Simulation summary

At the PBE+rVV10L level, CoRu₃ in Imm2 shows a density of states within about 0.2 eV of the Fermi level of 1.065 states/eV per atom, a mean Fermi velocity of 3.875 10⁵ m/s, a spin polarisation near the Fermi level of 3.63 % and a largest spin moment on one atom of 0.656 μB.

According to DFT (PBEsol), BiMnO3 in Pm-3m has a calculated band gap of 0.0 eV. Experimentally, BiMnO3 (monoclinic distorted perovskite, C2/c) has a band gap of 0.9 eV (powder, soft X-ray emission and absorption).

According to MACE-MPA-0 (machine-learned potential), Al₈Fe₄Gd in I4/mmm (-0.8% isotropic strain within the (001) plane) has a volume of 14 Å³ per atom.

At the r2SCAN meta-GGA level, rutile SnO2 in P42/mnm shows a calculated band gap of 1.8 eV. Experiment gives SnO2 (P42/mnm) a band gap of 3.6 eV (bulk).

At the DFT (PBE) level, HfTaMoC3 in C2/c (+1% uniaxial strain along [010]) shows a density of states within about 0.4 eV of the Fermi level of 0.402 states/eV per atom, an energy relative to the unstrained cell of 1.584 meV/atom and a uniaxial stress, positive in tension of 4.308 GPa.

At the DFT (PBE) level, HfMoO₅ in C2 (under 8 GPa pressure) shows a volume of 12 Å³ per atom.

According to PBE+U, Cr₂MgO₁₄P₄ in P1̄ has a largest spin moment on one atom of 2.940 μB.

According to SevenNet-0 (machine-learned potential), Br₃Li₆N in Fm3̄m has a volume of 19 Å³ per atom. As measured, it has a volume of 17.59 Å³/atom (diffraction).

According to SevenNet-0 (machine-learned potential), O₈SiSn₂Ti in Cmm2 has a lowest optical phonon at the zone centre (negative if imaginary) of 127.8 cm⁻¹.

At the PBE+U level, Sr2CoVO6 in Cm shows a formation energy of -2.5 eV per atom.

At the LAK level, GeO₈Ti₂Zr in Imm2 (remark: doubtful: it includes the strain energy of another functional's geometry) shows a formation energy of -3.1 eV per atom.

According to MACE-MPA-0 (machine-learned potential), ordered GaP₀.₂As₀.₈ in I4̄ has a formation energy of -0.4 eV per atom.

According to r2SCAN meta-GGA, fcc Rh has an elastic constant C44 of 196.7 GPa. Experimentally, it has a C44 of 184 GPa (single crystal).

According to PET-MAD-S 1.6 (machine-learned potential), B2 NiAl in Pm-3m has a volume of 12 Å³ per atom. When NiAl (Pm-3m) is measured, the volume is 11.96 Å³/atom (diffraction).

According to DFT (PBEsol), BiCrO₃ in R32 (-1% uniaxial strain parallel to [0001]) (remark: without LO-TO splitting) has a highest zone-center phonon frequency of 602 cm⁻¹.

According to revPBE+D3(BJ), AsAuBiF in P3m1 (in the unit cell of AuBiPF) (remark: doubtful: a control may not isolate what it is meant to, or may not be quite as described) has a density of states within about 0.2 eV of the Fermi level of 0.608 states/eV per atom and a mean Fermi velocity of 4.819 10⁵ m/s.